Neutral krypton at an interstitial site in Cd4MgSeTe4 in Cm, no. 8 (calculated in a cell of 30 atoms) was studied in HSE06@PBE, where its calculated width of the largest electronic gap close to E_F equals 1.535 eV and its calculated gap between the highest occupied and lowest unoccupied levels equals 1.535 eV.
Within r²SCAN+D3(BJ), a neutral native sulfur interstitial in La2S3 in C2/m, no. 12 (calculated in a cell of 30 atoms) is found to have a calculated width of the largest electronic gap close to E_F of 2.087 eV and a calculated gap between the highest occupied and lowest unoccupied levels of 2.087 eV. When undoped La2S3 (phase not stated) is measured, the band gap is 2.7 eV.
A selenium-for-vanadium substitution in tetragonal VLaO4 in I41/amd, no. 141 (site fraction 1/8) was studied in rSCAN, where its calculated width of the largest electronic gap close to E_F equals 3.478 eV and its calculated gap between the highest occupied and lowest unoccupied levels equals 0.000 eV. Experiment gives undoped VLaO4 (monoclinic monazite, P21/c) a band gap of 3.4 eV (powder, 300 K, diffuse reflectance).
Within DSH, MgAl2O4 in I41/amd is found to have a calculated width of the largest electronic gap close to E_F of 9.030 eV and a calculated gap between the highest occupied and lowest unoccupied levels of 9.030 eV.
A copper-for-germanium substitution in MgGeAs2 in I-42d, no. 122 (site fraction 1/10) was studied in hybrid DFT (HSE06), where its calculated width of the largest electronic gap close to E_F equals 1.281 eV and its calculated gap between the highest occupied and lowest unoccupied levels equals 0.000 eV.
Neutral antisite aluminum on the indium sublattice (site 4 of 4) in Al2GaIn4As7 in R3m, no. 160 (calculated in a cell of 42 atoms) was studied in r²SCAN+D4, where its calculated width of the largest electronic gap close to E_F equals 0.508 eV and its calculated gap between the highest occupied and lowest unoccupied levels equals 0.508 eV.
Within hybrid DFT (HSE06), a magnesium-for-gallium substitution (site 3 of 3) in AlGa3P2Sb2 in Pm, no. 6 (site fraction 1/12) is found to have a calculated width of the largest electronic gap close to E_F of 0.501 eV and a calculated gap between the highest occupied and lowest unoccupied levels of 0.000 eV.
Within GW (G0W0@r²SCAN), TiC2O6 in P21/c is found to have a calculated width of the largest electronic gap close to E_F of 4.010 eV and a calculated gap between the highest occupied and lowest unoccupied levels of 4.010 eV.
Within mBEEF, Cd8SSeTe6 in R3m, no. 160 is found to have a calculated width of the largest electronic gap close to E_F of 0.811 eV and a calculated gap between the highest occupied and lowest unoccupied levels of 0.811 eV.
CoSr3C3N3 in P63/m, no. 176 was studied in hybrid DFT (HSE06), where its calculated width of the largest electronic gap close to E_F equals 1.737 eV and its calculated gap between the highest occupied and lowest unoccupied levels equals 1.737 eV.
Neutral antisite arsenic on the aluminum sublattice (site 3 of 6) in Al6InP4As3 in R3m, no. 160 (calculated in a cell of 42 atoms) was studied in hybrid DFT (HSE06), where its calculated width of the largest electronic gap close to E_F equals 0.801 eV and its calculated gap between the highest occupied and lowest unoccupied levels equals 0.801 eV.
Within hybrid DFT (HSE06), a niobium-for-indium substitution in InAs (Nb doping level: 6.25%) (remark: doubtful) is found to have a calculated width of the largest electronic gap close to E_F of 0.361 eV. In experiments on undoped InAs (F-43m), the band gap is 0.36 eV (300 K).